PBEsol on HSE06 bands+SOC run on ordered Sn0.25Si0.75 (space group P-4m2, tetragonal), uniaxially strained by -3% along [100] (remark: doubtful) finished: electron mobility at 300 K (mean over directions) = 1767 cm²/(V s), electron mobility at 300 K (along the stress) = 1156 cm²/(V s), electron mobility at 300 K (across the stress, on average) = 2072 cm²/(V s), hole mobility at 300 K (mean over directions) = 1811 cm²/(V s), hole mobility at 300 K (along the stress) = 3670 cm²/(V s), hole mobility at 300 K (across the stress, on average) = 881.6 cm²/(V s)
PBEsol on HSE06 bands+SOC run on AlB2N3 (space group Cm, monoclinic), at 4 gigapascals finished: electron mobility at 300 K (mean over directions) = 97.26 cm²/(V s)
PBEsol on HSE06 bands+SOC run on ordered In0.25Al0.75P (space group P-43m, cubic) finished: electron mobility at 300 K (mean over directions) = 247.5 cm²/(V s), hole mobility at 300 K (mean over directions) = 83.15 cm²/(V s)
PBEsol on HSE06 bands+SOC run on TeO3 (space group R-3c), +1.2% biaxial strain in the (0001) plane finished: electron mobility at 300 K (mean over directions) = 92.62 cm²/(V s), electron mobility at 300 K (in the strained plane, on average) = 83.30 cm²/(V s), electron mobility at 300 K (normal to the strained plane) = 111.3 cm²/(V s)
PBEsol on HSE06 bands+SOC run on KNa2P (space group R3m, rhombohedral) finished: electron mobility at 300 K (mean over directions) = 310.2 cm²/(V s), electron mobility at 300 K (in the basal plane) = 310.4 cm²/(V s), electron mobility at 300 K (along c) = 309.8 cm²/(V s)
PBEsol on HSE06 bands+SOC run on ordered MgS0.5Se0.5 (space group P3m1, trigonal) finished: electron mobility at 300 K (mean over directions) = 234.4 cm²/(V s), electron mobility at 300 K (in the basal plane) = 242.6 cm²/(V s), electron mobility at 300 K (along c) = 218.0 cm²/(V s), hole mobility at 300 K (mean over directions) = 14.64 cm²/(V s), hole mobility at 300 K (in the basal plane) = 20.90 cm²/(V s), hole mobility at 300 K (along c) = 2.137 cm²/(V s)
PBEsol on HSE06 bands+SOC run on InGaAlN3 (space group P3m1), +2% uniaxial strain along [0001] finished: electron mobility at 300 K (mean over directions) = 1379 cm²/(V s), electron mobility at 300 K (along the stress) = 1593 cm²/(V s), electron mobility at 300 K (across the stress, on average) = 1273 cm²/(V s), hole mobility at 300 K (mean over directions) = 27.53 cm²/(V s), hole mobility at 300 K (along the stress) = 2.088 cm²/(V s), hole mobility at 300 K (across the stress, on average) = 40.25 cm²/(V s)
PBEsol on HSE06 bands+SOC run on HfGeO4 (space group Cmmm, orthorhombic), at 10 gigapascals finished: electron mobility at 300 K (mean over directions) = 192.0 cm²/(V s)
PBEsol on HSE06 bands+SOC run on NaLiSe (space group P4/nmm, tetragonal) finished: electron mobility at 300 K (mean over directions) = 109.2 cm²/(V s), electron mobility at 300 K (in the basal plane) = 106.5 cm²/(V s), electron mobility at 300 K (along c) = 114.5 cm²/(V s)
PBEsol on HSE06 bands+SOC run on Sc2Se2Te (space group Immm, orthorhombic), +1% biaxial strain parallel to (100) finished: electron mobility at 300 K (mean over directions) = 53.54 cm²/(V s), electron mobility at 300 K (in the strained plane, on average) = 59.69 cm²/(V s), electron mobility at 300 K (normal to the strained plane) = 41.24 cm²/(V s), hole mobility at 300 K (mean over directions) = 193.0 cm²/(V s), hole mobility at 300 K (in the strained plane, on average) = 135.4 cm²/(V s), hole mobility at 300 K (normal to the strained plane) = 308.1 cm²/(V s)
PBEsol on HSE06 bands+SOC run on B3 BeS, +0.75% biaxial strain parallel to (110) finished: electron mobility at 300 K (mean over directions) = 473.1 cm²/(V s), electron mobility at 300 K (in the strained plane, on average) = 494.6 cm²/(V s), electron mobility at 300 K (normal to the strained plane) = 430.1 cm²/(V s), hole mobility at 300 K (mean over directions) = 163.2 cm²/(V s), hole mobility at 300 K (in the strained plane, on average) = 103.8 cm²/(V s), hole mobility at 300 K (normal to the strained plane) = 282.0 cm²/(V s)
PBEsol on HSE06 bands+SOC run on LiZnPSe4 (space group I-4, tetragonal) finished: electron mobility at 300 K (mean over directions) = 21.44 cm²/(V s), electron mobility at 300 K (in the basal plane) = 18.94 cm²/(V s), electron mobility at 300 K (along c) = 26.43 cm²/(V s), hole mobility at 300 K (mean over directions) = 27.96 cm²/(V s), hole mobility at 300 K (in the basal plane) = 29.12 cm²/(V s), hole mobility at 300 K (along c) = 25.66 cm²/(V s)
PBEsol on HSE06 bands+SOC run on 2H-AuAlO2 finished: electron mobility at 300 K (mean over directions) = 129.0 cm²/(V s), electron mobility at 300 K (in the basal plane) = 81.11 cm²/(V s), electron mobility at 300 K (along c) = 224.7 cm²/(V s)
PBEsol on HSE06 bands+SOC run on ordered Sc0.75Ga0.25N (space group I4/mmm, tetragonal), at 7.5 gigapascals finished: electron mobility at 300 K (mean over directions) = 383.4 cm²/(V s), electron mobility at 300 K (in the basal plane) = 516.3 cm²/(V s), electron mobility at 300 K (along c) = 117.5 cm²/(V s), hole mobility at 300 K (mean over directions) = 194.2 cm²/(V s), hole mobility at 300 K (in the basal plane) = 213.3 cm²/(V s), hole mobility at 300 K (along c) = 156.0 cm²/(V s)
PBEsol on HSE06 bands+SOC run on ZnGeP2 (space group P-4m2, tetragonal) (remark: doubtful) finished: electron mobility at 300 K (mean over directions) = 1524 cm²/(V s), electron mobility at 300 K (in the basal plane) = 1485 cm²/(V s), electron mobility at 300 K (along c) = 1602 cm²/(V s), hole mobility at 300 K (mean over directions) = 354.1 cm²/(V s), hole mobility at 300 K (in the basal plane) = 343.5 cm²/(V s), hole mobility at 300 K (along c) = 375.3 cm²/(V s) [expt.: ZnGeP2 (I-42d): hole mobility = 20 cm²/(V s) (1e+11 carriers per cm³, 298 K); ZnGeP2 (chalcopyrite, I-42d): hole mobility = 20 cm²/(V s)]
PBEsol on HSE06 bands+SOC run on InAlAsSb (space group Pmm2), -1.2% biaxial strain in the (100) plane finished: electron mobility at 300 K (mean over directions) = 2940 cm²/(V s), electron mobility at 300 K (in the strained plane, on average) = 2998 cm²/(V s), electron mobility at 300 K (normal to the strained plane) = 2822 cm²/(V s), hole mobility at 300 K (mean over directions) = 787.6 cm²/(V s), hole mobility at 300 K (in the strained plane, on average) = 596.2 cm²/(V s), hole mobility at 300 K (normal to the strained plane) = 1170 cm²/(V s)
PBEsol on HSE06 bands+SOC run on ScGaAl2N4 (space group Pm, monoclinic) finished: electron mobility at 300 K (mean over directions) = 543.9 cm²/(V s), electron mobility at 300 K (in the strained plane, on average) = 668.6 cm²/(V s), electron mobility at 300 K (normal to the strained plane) = 294.4 cm²/(V s)
PBEsol on HSE06 bands+SOC run on B3 BeTe finished: electron mobility at 300 K (mean over directions) = 377.4 cm²/(V s), electron mobility at 300 K (along the stress) = 377.4 cm²/(V s), electron mobility at 300 K (across the stress, on average) = 377.4 cm²/(V s), hole mobility at 300 K (mean over directions) = 508.8 cm²/(V s), hole mobility at 300 K (along the stress) = 508.8 cm²/(V s), hole mobility at 300 K (across the stress, on average) = 508.8 cm²/(V s) [expt.: hole mobility = 20 cm²/(V s) (zincblende, 298 K)]
PBEsol on HSE06 bands+SOC run on MgS (space group F-43m, cubic) finished: electron mobility at 300 K (mean over directions) = 237.7 cm²/(V s)
PBEsol on HSE06 bands+SOC run on wurtzite ZnTe (space group P6_3mc, hexagonal), at 2 gigapascals finished: electron mobility at 300 K (mean over directions) = 1115 cm²/(V s), electron mobility at 300 K (in the basal plane) = 1072 cm²/(V s), electron mobility at 300 K (along c) = 1201 cm²/(V s), hole mobility at 300 K (mean over directions) = 195.3 cm²/(V s), hole mobility at 300 K (in the basal plane) = 237.0 cm²/(V s), hole mobility at 300 K (along c) = 112.0 cm²/(V s) [expt.: ZnTe (F-43m): hole mobility = 0.01 m²/(V s) (300 K, p-type); ZnTe (F-43m) at ambient pressure: electron mobility = 340 cm²/(V s) (298 K); ZnTe (phase not stated): electron mobility = 340 cm²/(V s) (298 K, measured on illuminated samples); ZnTe (zinc blende, F-43m) at ambient pressure: hole mobility = 100 cm²/(V s) (approximate); ZnTe (zincblende, F-43m) at ambient pressure: electron mobility = 340 cm²/(V s) (300 K)]
PBEsol on HSE06 bands+SOC run on wurtzite CdS, +0.5% biaxial strain parallel to (11-20) finished: electron mobility at 300 K (mean over directions) = 389.3 cm²/(V s), electron mobility at 300 K (in the strained plane, on average) = 389.0 cm²/(V s), electron mobility at 300 K (normal to the strained plane) = 389.8 cm²/(V s), hole mobility at 300 K (mean over directions) = 26.64 cm²/(V s), hole mobility at 300 K (in the strained plane, on average) = 20.40 cm²/(V s), hole mobility at 300 K (normal to the strained plane) = 39.13 cm²/(V s) [expt.: unstrained CdS (P63mc): electron mobility = 0.035 m²/(V s); unstrained CdS (hexagonal, P63mc): hole mobility = 50 cm²/(V s) (300 K, highest reported)]
PBEsol on HSE06 bands+SOC run on MgMoN2 (space group P6_3/mmc, hexagonal), +1% biaxial strain parallel to (0001) finished: electron mobility at 300 K (mean over directions) = 156.8 cm²/(V s), electron mobility at 300 K (in the strained plane, on average) = 235.2 cm²/(V s), electron mobility at 300 K (normal to the strained plane) = 0.042 cm²/(V s), hole mobility at 300 K (mean over directions) = 491.5 cm²/(V s), hole mobility at 300 K (in the strained plane, on average) = 622.8 cm²/(V s), hole mobility at 300 K (normal to the strained plane) = 228.9 cm²/(V s)
PBEsol on HSE06 bands+SOC run on BN (space group F-43m, cubic) finished: electron mobility at 300 K (mean over directions) = 1238 cm²/(V s), electron mobility at 300 K (along the stress) = 1238 cm²/(V s), electron mobility at 300 K (across the stress, on average) = 1238 cm²/(V s), hole mobility at 300 K (mean over directions) = 366.9 cm²/(V s), hole mobility at 300 K (along the stress) = 366.9 cm²/(V s), hole mobility at 300 K (across the stress, on average) = 366.9 cm²/(V s) [expt.: electron mobility = 200 cm²/(V s) (zincblende, n-type, highest achieved, donor density 6e16 cm-3), hole mobility = 500 cm²/(V s) (cubic, 300 K, p-type, acceptor concentration 5e18 cm-3)]
PBEsol on HSE06 bands+SOC run on Ga3PAs2 (space group P3m1, trigonal), uniaxially strained by +1% along [0001] finished: electron mobility at 300 K (mean over directions) = 5264 cm²/(V s), electron mobility at 300 K (along the stress) = 5362 cm²/(V s), electron mobility at 300 K (across the stress, on average) = 5215 cm²/(V s), hole mobility at 300 K (mean over directions) = 593.5 cm²/(V s), hole mobility at 300 K (along the stress) = 185.0 cm²/(V s), hole mobility at 300 K (across the stress, on average) = 797.8 cm²/(V s)